r²SCAN run on MoSi2-type Ti2Pd, -1.5% biaxial strain in the (100) plane finished: volume per atom = 15.7 Å^3/atom; vs expt.: unstrained Ti2Pd (I4/mmm): volume = 16.00 Å³/atom (diffraction)
r²SCAN+rVV10 run on rhombohedral SiSTe (R-3m, rhombohedral), +1.5% biaxial strain in the (0001) plane finished: volume per atom = 23.2 Å^3/atom
BEEF-vdW run on orthorhombic TiWN (Imma, orthorhombic) finished: DOS near EF (about ±0.2 eV) = 0.526 states/eV per atom
GGA-PBEsol run on tetragonal MgZn2O3 (I-4m2, tetragonal), -1.5% biaxial strain in the (110) plane (remark: without LO-TO splitting) finished: top zone-centre optical mode = 579 cm-1
LMBJ run on hexagonal Hf2N2Se (P63/mmc, hexagonal) finished: conduction-band effective mass = 0.45 m_e
r²SCAN+rVV10 run on Hg3Zn5S5Se3 (P3m1), -1.2% biaxial strain in the (0001) plane finished: total energy per atom referenced to zero strain = 2.263 meV/atom, average in-plane stress (tensile positive) = -1.353 GPa
GGA-PBEsol run on rhombohedral Pd3In2S2 (R-3m, rhombohedral) finished: lowest q = 0 optical phonon frequency ν_opt (minus sign if imaginary) = 59.73 cm-1, e-ph resistivity at 300 K (I ∥ ab) = 48.64 micro-ohm cm, c-axis ρe-ph at 300 K = 64.65 micro-ohm cm, e-ph coupling constant = 0.355, electronic mean free path at T = 300 K = 7.226 nm
GGA-PBEsol run on orthorhombic BaMgIn2Ge (Imm2, orthorhombic) finished: volume per atom = 26.7 Å^3/atom
r²SCAN run on monoclinic Sr2Ni2Ru2Si3Ge (C2, monoclinic), +1.5% biaxial strain in the (001) plane, other dimensions held finished: mean NN distance = 2.523 Å, shortest Ru nearest-neighbour distance = 2.333 Å, maximum distance from Ru to its first-shell neighbors = 2.426 Å
HISS run on NbAs (I41md), -1% biaxial strain in the (110) plane finished: volume per atom = 16.8 Å^3/atom; vs expt.: unstrained NbAs (I41md): volume = 17.39 Å³/atom (diffraction)
r²SCAN run on rhombohedral YInCO (R-3m, rhombohedral) finished: enthalpy of formation = -1.38 eV per atom
DSH run on monoclinic Ca3MgPAsI2 (Pm, monoclinic) finished: calculated VBM–CBM gap = 2.60 eV
HSE06 run on trigonal Ni2HfAs2 (P-3m1, trigonal) finished: calculated VBM–CBM gap = 0.00 eV
rigid-ion Morse (force field) run on zircon-type TiSiO4 (remark: doubtful: it relaxed to a cell whose proportions differ from the given one's by over 8%) finished: volume per atom = 10.2 Å^3/atom
HSE06 run on cubic Ba2TlTaO6 (Fm-3m, cubic) finished: calculated minimum direct band gap = 4.179 eV
GGA-PBEsol run on Nb2RuNiSn2 (I-42d) finished: enthalpy of formation = -0.31 eV per atom
GGA-PBEsol run on orthorhombic La2PtSi3 (Imm2, orthorhombic) (remark: without LO-TO splitting) finished: top zone-centre optical mode = 403 cm-1
GGA-PBEsol run on GaAl3N2Sb2 (P3m1) (remark: doubtful: it relaxed to a cell whose proportions differ from the given one's by over 8%; without LO-TO splitting) finished: top zone-centre optical mode = 682 cm-1
r²SCAN run on fcc Ir finished: intrinsic resistivity at 300 K = 4.7 micro-ohm cm; vs expt.: resistivity = 5.29 μΩ cm (electrical conductivity)
GGA-PBEsol run on orthorhombic La2Zr2BiPb (Imma, orthorhombic) finished: volume per atom = 28.6 Å^3/atom
r²SCAN run on tetragonal LiLuS2 (I41/amd, tetragonal) finished: enthalpy of formation = -2.10 eV per atom
r²SCAN run on monoclinic Na2YSbS4 (P2/m, monoclinic) finished: volume per atom = 22.8 Å^3/atom
r²SCAN run on L12 MnPt3 (Pm-3m, cubic) finished: DOS near EF (about ±0.2 eV) = 0.705 states/eV per atom, average Fermi velocity = 4.783 10⁵ m/s, degree of spin polarisation around EF = 21.20 %, maximum spin magnetic moment on a single atom = 4.132 μ_B; vs expt.: ordered moment = 3.64 μB (Cu3Au type, for Mn)
GGA-PBEsol run on Ti4Pt4Pb3Si (Pmm2) (remark: without LO-TO splitting) finished: top zone-centre optical mode = 324 cm-1